{"compound": "Ag1 Bi1 O8 W2", "space_group": "C2/m", "method": "CAM-B3LYP", "theoretical widest gap in the density of states around E_F [eV]": 6.737, "theoretical E_gap (HOMO-LUMO) [eV]": 6.737}
{"compound": "Bi1 Ca1 Cl1 S2", "space_group": "C2/m", "system": "germanium atom occupying a bismuth lattice site (Ge_{Bi}), 1 in 6", "method": "WC", "theoretical widest gap in the density of states around E_F [eV]": 0.924, "theoretical E_gap (HOMO-LUMO) [eV]": 0.390}
{"compound": "Al1 Ga5 P5 Sb1", "space_group": "Pmm2", "method": "DFT (LDA)", "theoretical widest gap in the density of states around E_F [eV]": 0.763, "theoretical E_gap (HOMO-LUMO) [eV]": 0.763}
{"compound": "I1 Si2 Te2", "space_group": "P-1", "system": "germanium atom occupying a silicon lattice site (Ge_{Si}) (next to 1 Si and 3 Te), 1 in 12", "method": "HSE06+D3(BJ)", "theoretical widest gap in the density of states around E_F [eV]": 1.587, "theoretical E_gap (HOMO-LUMO) [eV]": 1.587}
{"compound": "double perovskite MgLa2TiO6", "system": "europium atom occupying a lanthanum lattice site (Eu_{La}), 1 in 8", "method": "r2SCANh", "theoretical widest gap in the density of states around E_F [eV]": 2.811, "theoretical E_gap (HOMO-LUMO) [eV]": 1.833, "total spin moment m_s of the cell [μB]": 6, "largest local magnetic moment (spin contribution) [μB]": 6.010}
{"compound": "Ba2 Bi1 Nb1 O6", "space_group": "I4/m", "measured": "Ba2 Bi1 Nb1 O6 (double perovskite, R-3): band gap = 2.8 eV (film, 300 K, UV-vis-NIR absorption)", "method": "hybrid DFT (HSE06)", "theoretical widest gap in the density of states around E_F [eV]": 3.283, "theoretical E_gap (HOMO-LUMO) [eV]": 3.283}
{"compound": "Li2CaHfF8", "space_group": "I-4", "method": "hybrid DFT (HSE06)", "theoretical widest gap in the density of states around E_F [eV]": 9.459, "theoretical E_gap (HOMO-LUMO) [eV]": 9.459}
{"compound": "Cl6 Sn1 Zr1", "space_group": "R-3", "system": "antimony atom occupying a tin lattice site (Sb_{Sn}), 1 in 4", "method": "DFT (r2SCAN)", "theoretical widest gap in the density of states around E_F [eV]": 2.005, "theoretical E_gap (HOMO-LUMO) [eV]": 0.000}